Calculated properties

Within DD-r²SCANH+SOC, francium lutetium indium iodide (Fr2LuInI6) (Fm-3m, no. 225) is found to have a computed bandgap of 4.04 eV.

YGa2AlN4 (Pmm2) was studied in DFT (PBEsol) (remark: without LO-TO splitting), where its highest phonon wavenumber at q = 0 (without LO–TO splitting) equals 731 1/cm.

Within rVV10, LuSnSbTe4 (R3m) is found to have an atomic volume of 33.7 Å^3/atom.

Within r²SCAN+rVV10, Hf3STe5 (P3m1) (remark: without LO-TO splitting) is found to have a highest phonon wavenumber at q = 0 (without LO–TO splitting) of 267 1/cm.

Within DFT-LDA, SnCd2Zn2Te5 (R3m) is found to have a reciprocal of the direction-averaged inverse hole effective mass of 0.452 m_e.

Mg2Zn3S3Te2 (R3m, no. 160) was studied in r2SCAN meta-GGA (remark: without LO-TO splitting), where its highest phonon wavenumber at q = 0 (without LO–TO splitting) equals 390 1/cm.

rock-salt CdS was studied in SCAN+rVV10, where its computed bandgap equals 0.63 eV. Experimentally, CdS (phase not stated) has a band gap of 2.42 eV (direct, bulk).

TiSn3S4Se4 (P3m1) was studied in rVV10, where its atomic volume equals 24.6 Å^3/atom.

CaZrSiGeO7 (P1) was studied in N12 (remark: doubtful), where its electron effective mass equals 3.20 m_e.

Within PET-OMat-S (machine-learned potential), vanadium rhodium silicide (V2RhSi2) (P4/mbm, no. 127) is found to have a C44 of 126.0 GPa, a VRH Poisson's ratio of 0.269, a longitudinal acoustic velocity (polycrystalline average) of 6.814 km s⁻¹, a transverse acoustic velocity vT in polycrystalline form of 3.833 km s⁻¹ and an elastic Debye temperature θD of 533.9 K.

intermetallic NiPt3Al8 (Pm-3m, no. 221) was studied in OFR2, where its atomic volume equals 16.4 Å^3/atom.

calcium copper silicide (CaCuSi3) (I4mm, no. 107) was studied in SevenNet-0 (machine-learned potential), where its frequency of the lowest Γ-point optical mode (negative values denote imaginary frequencies) equals -26.72 1/cm.

aluminum indium nitride (AlIn3N4) (P-43m, no. 215) (on the lattice of ScIn3N4) was studied in HISS (remark: without LO-TO splitting), where its highest phonon wavenumber at q = 0 (without LO–TO splitting) equals 608 1/cm.

Within DFT-LDA, intermetallic MoZn2Al (P4/mmm, no. 123) (+1.5% shear strain between [100] and [001]) (remark: without LO-TO splitting) is found to have a highest phonon wavenumber at q = 0 (without LO–TO splitting) of 346 1/cm.

Within DD-RSH-CAM, Sr2CdPSb (Cmc21, no. 36) is found to have a computed bandgap of 1.06 eV.

Within BEEF-vdW, H2I3 (Fdd2, no. 43) (remark: doubtful: it relaxed to a cell whose proportions differ from the given one's by over 8%) is found to have a computed bandgap of 0.00 eV.

CdMgZn3STe4 (Cm, no. 8) was studied in DFT-LDA (remark: doubtful: it includes the strain energy of another functional's geometry), where its formation energy from the elements equals -0.54 eV per atom.

Within optB88-vdW, NiAs-type AlAs (+2.4% biaxial strain in the (0001) plane, other dimensions held) (remark: without LO-TO splitting) is found to have a highest phonon wavenumber at q = 0 (without LO–TO splitting) of 366 1/cm. When unstrained AlAs (zinc blende, F-43m) is measured, the highest zone-centre phonon is 363 cm⁻¹ (Raman).

orthorhombic tridymite (SiO2) (C2221, no. 20) (+1% biaxial strain in the (001) plane, other dimensions held) was studied in DD-RSH-CAM, where its computed direct gap Eg,dir equals 11.00 eV. Experimentally, unstrained SiO2 (P42/mnm) has an optical gap of 8.75 eV (single crystal, 290 K, optical absorption threshold).

magnesium zinc oxide (Mg4ZnO5) (I4/mmm, no. 139) was studied in PET-OMat-S+D3(BJ) (machine-learned potential) (remark: without LO-TO splitting), where its highest phonon wavenumber at q = 0 (without LO–TO splitting) equals 635 1/cm.

Within DFT-LDA, titanium gallium silicide (TiGaSi) (Cmcm, no. 63) (+2.4% biaxial strain in the (001) plane) is found to have a DOS near EF (about ±0.2 eV) of 0.508 states/eV per atom, an energy relative to the unstrained structure of 11.32 meV per atom and a mean in-plane stress σ∥ (positive = tensile) of 5.231 GPa.

Within DFT (PBEsol), intermetallic Ir2InAl (P4/mmm, no. 123) is found to have a frequency of the lowest Γ-point optical mode (negative values denote imaginary frequencies) of 82.26 1/cm.

tetragonal perovskite KNbO3 was studied in DD-RSH-CAM, where its computed bandgap equals 4.00 eV.

Within vdW-DF2, radium strontium selenide (RaSr2Se3) (P-3m1, no. 164) is found to have an elastic Debye temperature θD of 217.3 K.